Calculated properties

1. trigonal YGaN2 (P3m1, trigonal): rSCAN mean electron effective mass 0.15 m_e
2. SnGe3Se2S2 (Pm), +3% biaxial strain in the (001) plane: LDA calculated band gap 0.94 eV
3. rock-salt chromium nitride: PW91 (remark: not the ground state) net magnetic moment 1.33 μB/atom
4. trigonal SnSiGe2 (P3m1, trigonal), -3% [11-20] uniaxial strain: PET-OMat-S (machine-learned potential) volume 25.6 Å³/atom
5. AuCuSn8 (C222), -1% biaxial strain in the (001) plane: PBE volume 25.1 Å³/atom
6. tetragonal CdZnSe2 (P-4m2, tetragonal), +3% (001) biaxial strain, out-of-plane dimension fixed: AM05 calculated band gap 0.63 eV; vs observed: unstrained CdZnSe2 (alloy, F-43m): band gap 2.1 eV (experimental value quoted from Adachi's 2009 compilation)
7. Sr2HfSnO6 (I4/m), -1% biaxial strain in the (001) plane: RPBE calculated smallest direct gap 4.539 eV
8. cubic TiIr4Al (F-43m, cubic), lattice parameters set to TiCo4Al values: LDA density of states within about 0.2 eV of the Fermi level 0.545 states/eV per atom